Simulation summary

crystal & symmetry & method & volume [Å³/atom] & measured \\
\hline
GaAl3PAs3 & Cm & SevenNet-0 (machine-learned potential) & 22.8 & - \\
C & Fd$\bar{3}$m & PBE+D3(BJ)-ATM & 5.6 & volume = 5.67 Å³/atom (diffraction) \\
Si2CN4 & Aea2 & DFT-PBEsol & 13.4 & - \\
SnSiGe2 & R3m & PET-MAD-S 1.6 (machine-learned potential) & 25.0 & - \\
CdZnTe$_{2}$ & P$\bar{4}$m2 & Stillinger-Weber (force field) & 31.1 & - \\
ZnSiN2 & R3m & SevenNet-0 (machine-learned potential) & 10.8 & - \\
Hf$_{4}$Zr$_{2}$CN$_{5}$ & Cm & PET-OMat-S (machine-learned potential) & 12.0 & - \\
L12 Cu3Pd & Pm-3m & DFT-PBEsol & 12.3 & volume = 12.56 Å³/atom (diffraction) \\
Al4P3As & R3m & SevenNet-0 (machine-learned potential) & 21.4 & - \\
ScBSO2 & Cc & DFT-PBE & 12.7 & - \\
ZrTi3O8 & Cmmm & DFT (LDA) & 10.6 & - \\
Ti$_{2}$CSi & Pmn2$_{1}$ & DFT-PBE & 12.4 & - \\
Mg$_{2}$HfZrTi$_{2}$O$_{10}$ & Cm & DFT-PBEsol & 12.3 & - \\
PtAu & P4/mmm & DFT-PBEsol & 16.0 & - \\
ZrTi5N6 & C2/m & DFT-PBEsol & 9.8 & - \\
HfZr2SSe5 & Cm & PBE+D3(BJ) & 23.9 & - \\
tetragonal SnO & - & PBE+D3(BJ) & 17.5 & volume = 17.48 Å³/atom (diffraction) \\
ZrPtSi & Pnma & PET-OMAD-S (machine-learned potential) & 16.0 & volume = 16.17 Å³/atom (295 K, diffraction) \\
SrCu$_{2}$N$_{2}$ & P2/m & DFT-PBE & 14.6 & - \\
GeSi$_{3}$ & Pmc2$_{1}$ & PET-OMAD-S (machine-learned potential) & 20.6 & - \\
Zn$_{3}$SnTe$_{4}$ & Pm$\bar{3}$m & PET-MAD-S 1.6 (machine-learned potential) & 25.7 & - \\
MgCd$_{3}$Zn$_{4}$Se$_{8}$ & P3m1 & DFT-PBE & 26.3 & - \\
LaMnFeIr$_{2}$As$_{12}$ & P$\bar{1}$ & DFT-PBE & 18.1 & - \\
IrAgTe4 & P21/c & PET-MAD-S 1.6 (machine-learned potential) & 25.9 & - \\